DFT results

[HSE06] Al2Au7Mg(110) slab (No. 139), 6.4 Å thick (remark: doubtful): density of states within about 0.2 eV of the Fermi level = 0.245 states/eV per atom
[HSE06] Zr2TiN (Immm), (010) surface, 8.1 Å film: density of states within about 0.2 eV of the Fermi level = 0.488 states/eV per atom
[r2SCAN] AlMoTi2, slab cut parallel to the (110) plane, ~14 Å thick, outermost Ti replaced by W: density of states within about 0.2 eV of the Fermi level = 0.633 states/eV per atom
[HSE06] RhMgSi2 (No. 63): density of states within about 0.2 eV of the Fermi level = 0.238 states/eV per atom
[r2SCAN] Ru5GeSi4 (P4/mmm), (110) surface, 6.2 Å film: density of states within about 0.2 eV of the Fermi level = 0.452 states/eV per atom
[r2SCAN] ordered Ba0.75Ca0.25(110) slab (No. 123), 13.5 Å thick: density of states within about 0.2 eV of the Fermi level = 1.511 states/eV per atom
[PBEsol] SnCuPt4 (No. 12): density of states within about 0.2 eV of the Fermi level = 0.535 states/eV per atom, shear modulus (Hill average) = 47.59 GPa, Young's modulus (Hill average) = 133.3 GPa, Poisson's ratio (Hill average) = 0.400, longitudinal speed of sound in a polycrystal = 4.054 km/s, transverse speed of sound in a polycrystal = 1.655 km/s
[BEEF-vdW] Sn3ScMg2 (No. 65): density of states within about 0.2 eV of the Fermi level = 0.482 states/eV per atom
[PBEsol] ZnNi2ScY (No. 44): density of states within about 0.2 eV of the Fermi level = 0.669 states/eV per atom, shear modulus (Hill average) = 38.58 GPa, Young's modulus (Hill average) = 103.3 GPa, Poisson's ratio (Hill average) = 0.339, longitudinal speed of sound in a polycrystal = 4.989 km/s, transverse speed of sound in a polycrystal = 2.465 km/s
[r2SCAN] RhRu3(100) slab (No. 44), 6.7 Å thick: density of states within about 0.2 eV of the Fermi level = 1.221 states/eV per atom
[WC] FeB (No. 62): density of states within about 0.2 eV of the Fermi level = 0.791 states/eV per atom, spin polarisation near the Fermi level = -76.73 %, largest spin moment on one atom = 1.160 μB; vs measured: ordered moment 1.1 μB (for Fe, 4 K, magnetisation)
[SG4] Sn2ZnY, slab cut parallel to the (100) plane, ~9 Å thick, outermost Sn replaced by In: density of states within about 0.2 eV of the Fermi level = 0.555 states/eV per atom